{"formula": "hexagonal close-packed rhodium", "case": "under 4.5 GPa", "xc": "r2SCAN meta-GGA", "computed Eg [eV]": 0.00, "expt.": "Rh (phase not stated) at ambient pressure: band gap = 0 eV (a metal, no gap)"}
{"formula": "Ti2HfCN2", "sg": "No. 44", "case": "under uniaxial strain of -1% in the [100] direction", "xc": "DFT (PBEsol)", "electronic DOS in a window of about ±0.2 eV centered on the Fermi energy [states/eV per atom]": 0.355, "E(ε) − E(0) [meV/atom]": 1.435, "uniaxial stress σ (positive in tension) [GPa]": -4.547}
{"formula": "rock salt scandium nitride", "sg": "No. 225", "xc": "DFT (PBEsol)", "crystal density [g/cc]": 4.399, "⟨dNN⟩ [angstrom]": 2.233, "cell parameter a [angstrom]": 4.465, "⟨dNN⟩ (Sc site, 6-fold coordination) [angstrom]": 2.233, "expt.": "density = 4.21 g/cm³ (B1), a = 4.5 Å (rock salt)"}
{"formula": "GaIn2Sb3", "sg": "Cc", "xc": "SevenNet-l3i5+D3(BJ) (machine-learned potential)", "volume [Å³/atom]": 32.7}
{"formula": "K2Zn3P2Br2", "sg": "Ima2", "xc": "DFT (PBE)", "cell parameter a [angstrom]": 14.15, "cell parameter along the b axis [angstrom]": 11.62, "c-axis lattice parameter [angstrom]": 6.189, "crystal density [g/cc]": 3.237, "⟨dNN⟩ [angstrom]": 2.614}
{"formula": "ordered Si0.5Ge0.5O2", "sg": "No. 65", "xc": "MS2", "remark": "doubtful: it includes the strain energy of another functional's geometry", "heat of formation [eV per atom]": -2.15}
{"formula": "Fe2SeTe", "sg": "P-3m1", "xc": "DFT (PBEsol)", "computed Eg [eV]": 0.00}
{"formula": "TaNb2N3", "sg": "No. 12", "xc": "DFT (PBEsol)", "volume [Å³/atom]": 10.4}
{"formula": "Pb3ZrNb2O9", "sg": "No. 65", "case": "+0.8% biaxial strain parallel to (001)", "xc": "r2SCAN meta-GGA", "cell parameter a [angstrom]": 5.854, "cell parameter along the b axis [angstrom]": 17.44, "c-axis lattice parameter [angstrom]": 4.071, "crystal density [g/cc]": 8.330, "⟨dNN⟩ [angstrom]": 2.205, "smallest first-neighbour distance of zirconium [angstrom]": 2.036}
{"formula": "tungsten triselenide", "sg": "No. 129", "xc": "DFT-LDA", "remark": "doubtful", "electronic DOS in a window of about ±0.2 eV centered on the Fermi energy [states/eV per atom]": 0.325}
{"formula": "CrNbN2", "sg": "No. 187", "case": "ferromagnetic order", "xc": "PW91", "net magnetization [μ_B/atom]": 0.18}
{"formula": "Fe3AlH", "sg": "No. 221", "case": "ferromagnetic order", "xc": "DFT (PBE)", "electronic DOS in a window of about ±0.4 eV centered on the Fermi energy [states/eV per atom]": 0.724, "DOS spin polarization near EF [%]": -63.91, "maximum spin magnetic moment on a single atom [Bohr magnetons]": 2.063}